{"formula": "AgGe₂SbTe₄", "sg": "Fmm2", "xc": "r2SCAN+rVV10", "barycentre of the filled part of the Sb 5s band referenced to the Fermi energy [eV]": -9.48, "Sb 5p PDOS per atom integrated over occupied states": 2.8, "Te 5s PDOS per atom integrated over occupied states": 1.8, "barycentre of the filled part of the Te 5s band referenced to the Fermi energy [eV]": -11.62, "Te 5p PDOS per atom integrated over occupied states": 4.3, "barycentre of the filled part of the Te 5p band referenced to the Fermi energy [eV]": -3.21}
{"formula": "La₇Ir₃", "sg": "P6₃mc", "xc": "r²SCAN", "remark": "metallic, and in good metals electrons carry most of the heat", "ratio of bulk to shear moduli (K/G)": 3.14, "compressional wave velocity [km s⁻¹]": 2.88, "transverse sound velocity [km s⁻¹]": 1.36, "Debye-averaged speed of sound [km s⁻¹]": 1.53, "Debye temperature [K]": 147, "κ_min [W/m-K]": 0.33, "measured": "Debye temperature = 163 K (hexagonal Th7Fe3-type, single crystal, calorimetric, heat capacity fit above Tc)"}